Calculated properties

crystal & symmetry & experiment & theory & volume [Å³ per atom] \\
\hline
AgAlSnTe4 & I-4 & - & r²SCAN+rVV10 & 32.9 \\
RaAg$_2$ & I4$_1$/amd & - & r2SCAN & 31.9 \\
CaY$_2$GeCl$_4$ & P-3m1 & - & r2SCAN & 27.9 \\
NaICl$_4$ & P4/mcc & - & r2SCAN & 29.3 \\
LiZnP & F-43m & volume = 16.08 Å³/atom (diffraction) & HSE06 & 15.7 \\
SrHF & P4/nmm & - & r2SCAN & 14.2 \\
Ba$_2$Nb$_3$O$_7$ & P4/mmm & - & r2SCAN & 13.6 \\
PtHfSe$_2$S$_2$ & P-3m1 & - & r²SCAN+D4 & 22.7 \\